First-principles data

When a neutral yttrium self-interstitial in Y₂ZrO₅ (C2/c) (32-atom simulation cell) is calculated with HSE06, the calculated max. energy gap near EF is 4.060 eV, the calculated E_LUMO − E_HOMO is 0.759 eV, the total magnetization of the cell is 1 μB and the largest local spin magnetic moment μ_spin is 0.197 μB.

When a two-dimensional (2D) nanosheet of RhSbS₃ is calculated with r2SCAN+rVV10, the calculated max. energy gap near EF is 0.438 eV and the calculated E_LUMO − E_HOMO is 0.438 eV.

We ran HISS on In₄Ga₄As₃Sb₅ (P1) and found that its calculated max. energy gap near EF is 0.644 eV and its calculated E_LUMO − E_HOMO is 0.644 eV.

We ran AM05 on substitutional copper on the boron site in c-BN (substituted fraction x = 1/27) (remark: doubtful: the moment doesn't fit the electron count, so bands are partly filled on this k-mesh) and found that its calculated max. energy gap near EF is 3.129 eV and its calculated E_LUMO − E_HOMO is 0.000 eV. Experiment gives undoped BN (cubic, F-43m) a band gap of 6.0 eV.

We ran AM05 on wolframite-type GaTaO₄ (P2/c) and found that its calculated max. energy gap near EF is 3.499 eV and its calculated E_LUMO − E_HOMO is 3.499 eV. As measured, it has a band gap of 4.61 eV (powder, diffuse reflectance).

When PbSe₂ (Pa3̄) is calculated with AM05, the calculated max. energy gap near EF is 0.437 eV and the calculated E_LUMO − E_HOMO is 0.437 eV.

When substitutional bismuth on the copper site in Cu₂ZnSnS₄ (I4̄2m) (substituted fraction x = 1/10) is calculated with HSE06, the calculated max. energy gap near EF is 1.002 eV and the calculated E_LUMO − E_HOMO is 0.000 eV.

When substitutional sulfur on the oxygen site (site 4 of 4) in haradaite (SrVSi₂O₇) (substituted fraction x = 1/28) is calculated with r2SCAN, the calculated max. energy gap near EF is 1.999 eV and the calculated E_LUMO − E_HOMO is 1.999 eV.

When substitutional carbon on the nitrogen site in AcZn₂PN₄ (I4̄2m) (substituted fraction x = 1/16) is calculated with HISS (remark: doubtful), the calculated max. energy gap near EF is 1.948 eV.

We ran PBEsol on a neutral O vacancy (next to 1 Al and 2 V) in AlVO4 (P2/c) (24-atom cell) (remark: doubtful) and found that its calculated max. energy gap near EF is 1.566 eV.

We ran HSE06 on MgNiO₂ (Pmmm) and found that its calculated max. energy gap near EF is 4.744 eV, its calculated E_LUMO − E_HOMO is 4.744 eV and its largest local spin magnetic moment μ_spin is 1.688 μB.

When substitutional sodium on the lithium site (next to 4 Li and 4 Si) in Li₂MgSi (F4̄3m) (substituted fraction x = 1/32) is calculated with HISS, the calculated max. energy gap near EF is 0.579 eV and the calculated E_LUMO − E_HOMO is 0.579 eV.